DFT results

anatase HfO2 (I41/amd) by HSE06@PBE -> theoretical energy gap 6.24 eV [observed: HfO2 (P21/c): band gap = 5.9 eV]
ZnPtOSe (R3m) by PBEsol -> theoretical energy gap 0.00 eV
Au4InBi (R3), -4.5% biaxial strain in the (0001) plane by PBEsol (remark: doubtful) -> elastic strain energy 42.69 meV atom⁻¹
HfSi7C8 (P3m1) by GFN1-xTB (tight binding) -> mh* (harmonic average over directions) 1.653 mₑ
CoTaC2 (Pnma) by PBE -> cell length a 4.425 Å, b 4.331 Å, cell parameter along the c axis 8.343 Å
Ru2ScKO6 (I-42m) by SevenNet-l3i5 (machine-learned potential) (remark: without LO-TO splitting) -> highest-frequency Γ mode without LO–TO splitting 654 1/cm
Mo2S3Se (R3m) by GFN1-xTB (tight binding) (remark: doubtful: it relaxed to a cell whose proportions differ from the given one's by over 8%) -> cell volume per atom 18.2 Å3/atom
NbHfC2 (R-3m) by LDA -> electronic density of states near the Fermi level (within about 0.4 eV) 0.310 states/eV per atom